DFT results

Crystal, Symmetry, Case, Theory, Result, lab value
TiMn2, P63/mmc, -, "MACE-MPA-0 (a learned potential that was trained on PBE), at its own relaxed structure and not DFT's", formation energy per atom -0.29 eV/atom, "formation enthalpy -86.75 kJ/mol (298 K, drop calorimetry)"
zincblende mercury selenide, -, -, GGA-PBEsol, Γ-point TO mode frequency 124 cm-1, zone-centre TO phonon 130 cm⁻¹
lacunar spinel AlV4S8, F-43m, -, optB86b-vdW, formation energy per atom -1.09 eV/atom, -
TlCr5Se8, C2/m, -, GGA-PBE, formation energy per atom -0.54 eV/atom, -
scacchite (MnCl2), R-3m, -, PBE+U, a-axis length 3.771 Å; c-axis lattice parameter 20.229 Å, "a = 3.69, c = 17.51 Å (C19)"
orthorhombic BaMgF4 (barium magnesium fluoride), Cmc21, -, BLYP, static dielectric constant κ 12.9, BaMgF4 (Cmc21): static permittivity 10 (film)
CsVO3, Pbcm, -, revTPSS, a-axis length 5.556 Å; unit-cell parameter b 12.513 Å; c-axis lattice parameter 5.817 Å, "a = 5.393, b = 12.249, c = 5.786 Å (diffraction, on the paper's own axes)"
orthorhombic Bi2Fe4O9, Pbam, -, PBE0, Fe spin magnetic moment m_s 3.99 μB; O spin magnetic moment m_s 0.18 μB, "ordered moment 3.52 μB (single crystal, for Fe, 15 K, single-crystal neutron diffraction)"
B1 cesium hydride, -, -, r2SCAN+D4, C33 26.9 GPa; C44 4.5 GPa; C66 4.5 GPa, -
orthorhombic K2O2 (potassium peroxide), Cmce, -, vdW-DF3-opt2, calculated bandgap 2.41 eV, -
D024 TiPd3, -, -, HSEsol, a-axis length 5.445 Å; c-axis lattice parameter 8.888 Å, "a = 5.49, c = 8.98 Å (DO24)"
monoclinic FePS3 (iron phosphorus trisulfide), C2/m, on the r2SCAN+rVV10 structure, HISS, calculated bandgap 3.38 eV, -
B2 iron monoaluminide, -, -, revPBE+D3, G_iso 115 GPa; Young's modulus of a randomly oriented polycrystal 288 GPa; Poisson's ratio of a randomly oriented polycrystal 0.254; C11 285 GPa; C12 150 GPa; C13 150 GPa, Young's modulus 263 GPa (ordered bcc)
L12 Mn3Ir, Pm-3m, -, "PET-OMATPES (a learned potential that was trained on r2SCAN), at its own relaxed structure and not DFT's", formation energy per atom -0.35 eV/atom, -
B1 yttrium monosulfide, -, -, "r2SCAN, at 300 K with vibrations", average volume per atom 21.4 A^3/atom, volume 20.65 Å³/atom (diffraction)
wurtzite-stannite Cu2CdSiS4, -, on the r2SCAN structure, CAM-B3LYP, calculated smallest valence-to-conduction band separation at the same k-point 5.14 eV, band gap 2.45 eV (orthorhombic)